Simulation summary

Nb5Ni (space group Cmmm, no. 65), (001) plane strained biaxially by -1%
functional: PBEsol
DOS within ~0.2 eV of E_F: 0.968 states/eV per atom
E(ε) − E(0): 2.871 meV/atom
average in-plane stress (σ_xx + σ_yy)/2 (tensile > 0): -2.750 GPa

TaPtCuZn (space group F-43m)
functional: PBEsol
DOS within ~0.2 eV of E_F: 0.332 states/eV per atom
average electron speed at the Fermi level: 2.931 10⁵ m/s
VRH shear modulus G: 26.92 GPa
polycrystalline Young's modulus (Hill): 77.43 GPa
elastic stiffness c11: 208.9 GPa
elastic stiffness c12: 208.1 GPa

Mg2YAs2 (space group P-3m1, no. 164)
functional: SOGGA
DOS within ~0.2 eV of E_F: 0.331 states/eV per atom

YAu5As (space group P4/mmm, no. 123), cell parameters taken from YPt5As
functional: HISS
DOS within ~0.2 eV of E_F: 0.307 states/eV per atom

ordered ZrIn0.5Al0.5 (space group Cmmm, no. 65)
functional: N12-SX
DOS within ~0.2 eV of E_F: 0.428 states/eV per atom
average electron speed at the Fermi level: 6.203 10⁵ m/s

HfSn3Zr4P2 (space group Fmmm)
functional: r²SCAN
DOS within ~0.2 eV of E_F: 0.772 states/eV per atom

ZrNbV2N4 (space group Pmm2, no. 25)
functional: r²SCAN
DOS within ~0.2 eV of E_F: 0.468 states/eV per atom

ThCr2Si2-type LaCo2P2 (space group I4/mmm)
functional: r²SCAN
DOS within ~0.2 eV of E_F: 0.597 states/eV per atom
spin polarisation in the vicinity of the Fermi level: 20.26 %
maximum local spin moment: 0.683 μB
observed: ordered moment 0.44 μB (for Co, by neutron diffraction, on a polycrystal)

Ba2IrCu (space group R3m, no. 160), pressure: 1 GPa
functional: r2SCAN+D3(BJ)
DOS within ~0.2 eV of E_F: 0.421 states/eV per atom
average electron speed at the Fermi level: 2.916 10⁵ m/s

ZnLi3 (space group I4/mmm)
functional: WC
DOS within ~0.2 eV of E_F: 0.391 states/eV per atom
average electron speed at the Fermi level: 8.286 10⁵ m/s

Sr2GaAuN (space group P4/mmm, no. 123)
functional: LDA
DOS within ~0.2 eV of E_F: 0.477 states/eV per atom

NiNb (space group P21/m, no. 11)
functional: PBEsol
DOS within ~0.2 eV of E_F: 1.085 states/eV per atom
average electron speed at the Fermi level: 2.981 10⁵ m/s
VRH shear modulus G: 70.11 GPa
polycrystalline Young's modulus (Hill): 189.2 GPa
Hill-averaged Poisson ratio: 0.349
longitudinal sound velocity v_l (polycrystalline): 5.770 km/s
observed: NiNb (amorphous): Young's modulus 130 GPa

Zr2FeHg (space group P4/mmm, no. 123)
functional: r²SCAN
DOS within ~0.2 eV of E_F: 0.584 states/eV per atom
average electron speed at the Fermi level: 3.665 10⁵ m/s
spin polarisation in the vicinity of the Fermi level: -12.22 %
maximum local spin moment: 2.077 μB

AlB2-type ZrB2, (10-10) plane strained biaxially by +0.5%
functional: LDA
DOS within ~0.2 eV of E_F: 0.101 states/eV per atom
E(ε) − E(0): 1.002 meV/atom
average in-plane stress (σ_xx + σ_yy)/2 (tensile > 0): 3.210 GPa

PdGa7 (space group Fm-3m)
functional: optB86b-vdW
DOS within ~0.2 eV of E_F: 0.426 states/eV per atom

Cu4MnSe4 (space group I-42m, no. 121), pressure: 4 GPa
functional: r²SCAN
DOS within ~0.2 eV of E_F: 0.429 states/eV per atom
spin polarisation in the vicinity of the Fermi level: 47.50 %
maximum local spin moment: 3.804 μB

Mg3Sc4Rh (space group P4/mmm)
functional: r²SCAN
remark: doubtful: the average over energy may be far from the value at the Fermi level itself, and can even change the other way
DOS within ~0.2 eV of E_F: 0.811 states/eV per atom

Ir2CuAl (space group Fm-3m)
functional: HISS
DOS within ~0.2 eV of E_F: 0.412 states/eV per atom
average electron speed at the Fermi level: 8.545 10⁵ m/s

Y2PtP (space group Amm2, no. 38)
functional: SCAN
DOS within ~0.2 eV of E_F: 0.372 states/eV per atom
average electron speed at the Fermi level: 4.757 10⁵ m/s

HfTaW (space group Imma, no. 74)
functional: r2SCAN+SOC
DOS within ~0.2 eV of E_F: 1.141 states/eV per atom

LaPt2Al2 (space group P4/mmm, no. 123), cell parameters taken from LaPt2Zn2
functional: PBEsol+SOC
DOS within ~0.2 eV of E_F: 0.594 states/eV per atom

YCu2Zn3 (space group P6/mmm, no. 191)
functional: HSE06
DOS within ~0.2 eV of E_F: 0.370 states/eV per atom

TiNbSi (space group P4/nmm, no. 129)
functional: PBEsol
DOS within ~0.2 eV of E_F: 0.590 states/eV per atom

K2WOCl5 (space group I4mm)
functional: HSE06
DOS within ~0.2 eV of E_F: 0.400 states/eV per atom

SnGe (space group P3m1)
functional: BLYP
DOS within ~0.2 eV of E_F: 0.184 states/eV per atom

CaMn2P2 (space group P-3m1, no. 164), +1.5% strain along [0001], no Poisson relaxation
functional: TPSS
DOS within ~0.2 eV of E_F: 0.616 states/eV per atom
spin polarisation in the vicinity of the Fermi level: 17.55 %
maximum local spin moment: 2.161 μB
observed: CaMn2P2 (P-3m1): ordered moment 4.2 μB (for Mn, give or take 0.5, at a low temperature, by neutron diffraction, on a single crystal)

BaMgAg2Si (space group I-4m2, no. 119), cell parameters taken from BaMgAg2Al
functional: N12
DOS within ~0.2 eV of E_F: 0.468 states/eV per atom

HfW (space group Fd-3m, no. 227)
functional: r²SCAN
DOS within ~0.2 eV of E_F: 0.998 states/eV per atom
average electron speed at the Fermi level: 5.649 10⁵ m/s

Ni2Cu2Al (space group I4/mmm), -2% biaxial strain in the (001) plane
functional: HSE06
remark: doubtful: it relaxed to a cell whose proportions differ from the given one's by over 8%
DOS within ~0.2 eV of E_F: 0.208 states/eV per atom
E(ε) − E(0): 3.434 meV/atom
average in-plane stress (σ_xx + σ_yy)/2 (tensile > 0): -2.466 GPa

Ag2In (space group Cmcm), -0.75% biaxial strain in the (001) plane
functional: HISS
DOS within ~0.2 eV of E_F: 0.238 states/eV per atom
E(ε) − E(0): 0.931 meV/atom
average in-plane stress (σ_xx + σ_yy)/2 (tensile > 0): -0.835 GPa

TaPt8 (space group I4/mmm, no. 139), +0.8% [100] uniaxial strain
functional: PBEsol
DOS within ~0.2 eV of E_F: 0.853 states/eV per atom
E(ε) − E(0): 0.717 meV/atom
stress along the uniaxial loading direction (positive for tension): 1.942 GPa

BaRu2GeP (space group I4mm, no. 107)
functional: PBEsol
DOS within ~0.2 eV of E_F: 0.421 states/eV per atom
VRH shear modulus G: 52.45 GPa
polycrystalline Young's modulus (Hill): 129.0 GPa
elastic stiffness c11: 184.7 GPa
elastic stiffness c12: 83.27 GPa
elastic stiffness c13: 52.23 GPa